Calculated properties

At the PET-OMAD-S (machine-learned potential) level, Hf₈Ti (P6/mmm) shows a bulk modulus of 103 GPa.
According to HSE12, a (010) film of Ru₂Si (~8 Å thick, outermost Ru replaced by Pd) has a density of states within about 0.2 eV of the Fermi level of 0.308 states/eV per atom.
According to HISS, Al₂Ti₈C₃N₃ (P3m1) has a density of states within about 0.4 eV of the Fermi level of 0.309 states/eV per atom.
According to DFT-HSE06, the RbCsO(112̄0) surface (R3m) (8.2 Å thick film) has a calculated band gap of 1.45 eV.
At the r²SCAN-L level, CeO (Fm-3m) shows a density of states within about 0.2 eV of the Fermi level of 1.131 states/eV per atom and a mean Fermi velocity of 1.756 10⁵ m/s.
At the PET-OMat-S (machine-learned potential) level, the Pd₂Co₃Fe₅(101) surface (P4/mmm) (8.1 Å thick film) shows a surface energy of 2.23 J/m2.
At the MACE-MPA-0 (machine-learned potential) level, Si₂GeO₆ (C2) shows an energy of mixing from SiO2 and GeO2 in the P3221 structure of 8.072 meV/atom.
According to DFT-r2SCAN, SnAu₆In₂Sb (Pmm2) has a mean distance from Sb to its 8 nearest neighbours of 2.986 Å.
According to DFT-r2SCAN, neutral Xe at an interstitial site in PbIn₂CaCl₆ (R3) (30-atom simulation cell, with respect to the elemental phases) has a formation energy of 0.64 eV.
According to DFT-r2SCAN, Hf at the Sc position in NbScAs (P4/nmm) (1 of 8 replaced) has a density of states within about 0.4 eV of the Fermi level of 0.517 states/eV per atom.
According to vdW-DF-cx, Cd at the Ga position in GaSr₂BaO₄F (I4/mcm) (1 of 4 replaced) has a net spin moment of the cell of 1.003 μB and a largest spin moment on one atom of 0.163 μB.
In experiments on GdAlO3 (Pnma), the volume is 10.38 Å³/atom (295 K, diffraction). At the SevenNet-l3i5 (machine-learned potential) level, orthorhombic gadolinium aluminate shows a volume of 10.7 Å³/atom.
According to DFT-r2SCAN, Al at the Sn position in Sn₂Pd₄ScY (R3̄m) (1 of 8 replaced) has a lattice constant a of 4.628 Å, a lattice constant c of 23.74 Å, a mean distance from the doped site to its 14 nearest neighbours of 3.020 Å and a change in volume per atom of -0.788 %.
At the PBEsol+DMFT level, a neutral Co vacancy in CoTbC (P4₂/mmc) (supercell size: 24 atoms) shows a largest lasting moment of a d shell in the paramagnet of 0.832 μB and a largest instantaneous moment of a d shell of 1.606 μB.
At the optB88-vdW level, Bi at the Ag position (3-fold site) in Pb₂Ag₅O₆ (P3̄1m) (1 of 10 replaced) (remark: doubtful: it includes the strain energy of another functional's geometry) shows a substitution energy of -0.71 eV.
According to DFT-r2SCAN, GaCu₂PdSc₄ (R3̄m) has a lattice constant a of 4.636 Å and a lattice constant c of 22.77 Å.
At the DFT-r2SCAN level, the (11-20) surface of Co3Ni (R-3m) (6.1 Å film) shows a calculated band gap of 0.00 eV.
At the DFT-HSE06 level, the BeK₄P₂(112̄0) surface (R3̄m) (11.0 Å thick film) shows an ionization energy of 2.93 eV.
According to r²SCAN+rVV10, PtTl₂Cl₅Br (I4mm) has a formation energy of -1.01 eV/atom.
According to optB88-vdW, Ta at the Ti position in delta′-dititanium nitride (I4₁/amd) (1 of 20 replaced) (remark: doubtful: it includes the strain energy of another functional's geometry) has a substitution energy of 0.78 eV.
According to DFT-r2SCAN, TaPdZn2 (P4/mmm) has a density of states within about 0.4 eV of the Fermi level of 0.399 states/eV per atom.
At the DFT-PBEsol level, NiCo₆Rh (P4/mmm) shows a lattice constant a of 3.515 Å, a lattice constant c of 7.022 Å, a density of 9.862 g/cm³, a mean distance to the nearest neighbour of 2.452 Å and a mean distance from Ni to its 12 nearest neighbours of 2.456 Å.
According to PET-OMat-S (machine-learned potential), the NiPd₄Fe₄(001) surface (I4/mmm) (7.2 Å thick film) has a surface energy of 1.86 J/m2.
According to DFT-r2SCAN, Cd₅S₃Se₂ (Cm) has a shortest distance between two atoms of 2.545 Å.